Simulation summary

According to MACE-MPA-0 (machine-learned potential), HfBi2CaO6 [R3, No. 146] has a volume per atom of 15.4 Å³/atom.
At the HSE06 level, rock-salt LaN [Fm-3m] shows a volume per atom of 18.4 Å³/atom. Experiment gives LaN (Fm-3m) a volume of 18.30 Å³/atom (diffraction).
According to MS0, BaSr2CaS4 [Cmmm] (-1% biaxial strain in the (001) plane) has a volume per atom of 27.6 Å³/atom.
At the rev-vdW-DF2 level, HfZrSnSe6 [R-3] (R-3 order with 100% unlike pairs) shows a volume per atom of 25.6 Å³/atom.
At the optPBE-vdW level, KBaMo6S6 [P-6] shows a volume per atom of 21.1 Å³/atom.
At the PET-OMat-S (machine-learned potential) level, NiHf3 [I4/mmm, No. 139] shows a volume per atom of 19.1 Å³/atom.
According to r2SCAN, Pb5Sn2Si [Pmm2, No. 25] has a volume per atom of 37.2 Å³/atom.
According to r2SCAN, PtSnS4 [I4_1md, No. 109] has a volume per atom of 20.8 Å³/atom.
According to PBEsol, InGa5Al2P2As6 [Fmm2] (-3% biaxial strain in the (001) plane) has a volume per atom of 22.0 Å³/atom.
At the rev-vdW-DF2 level, V2PtSe6 [C2/m, No. 12] (AFM, alternating (010) planes) shows a volume per atom of 20.0 Å³/atom.
According to PET-MAD-S 1.6 (machine-learned potential), Y4BSeS2 [P2/m, No. 10] has a volume per atom of 21.9 Å³/atom.
According to optB86b-vdW, rocksalt zirconium nitride [Fm-3m, No. 225] has a volume per atom of 12.0 Å³/atom. When it is measured, the volume is 11.99 Å³/atom (diffraction).